Calculated properties

Crystal, Symmetry, Case, Functional, Remark, Result, experiment
CdTe, P6₄22, -, LDA, without LO-TO splitting, maximum zone-center phonon frequency (no LO-TO splitting) 181 cm-1, CdTe (F-43m): highest zone-centre phonon = 141 cm⁻¹ (Raman scattering)
TiSnS₂Se₂, C2/m, +3% strain applied along the [010] axis, SCAN, -, density of states within about 0.2 eV of the Fermi energy 0.208 states/eV per atom, -
TaCo₂Ni, Pmm2, -, RPBE, doubtful: it includes the strain energy of another functional's geometry, E_form -0.07 eV per atom, -
ordered AlP₀.₅As₀.₅, R3m, -3% equibiaxial strain in (0001), LDA, -, directionally averaged hole effective mass (harmonic mean) 0.305 m0, -